Calculated properties

Compound & Theory & Mean atomic volume [A^3/atom] & observed \\
\hline
anatase titanium dioxide & r²SCAN+D4 & 11.3 & volume = 11.37 Å³/atom (298 K, diffraction) \\
tetragonal cadmium phosphide & RPBE & 25.4 & Cd3P2 (Pn-3m): volume = 22.25 Å³/atom (diffraction) \\
chalcopyrite silver aluminum selenide & SCAN & 24.4 & volume = 23.83 Å³/atom (diffraction) \\
zircon-type cerium vanadate & PBE & 14.7 & volume = 14.62 Å³/atom (diffraction) \\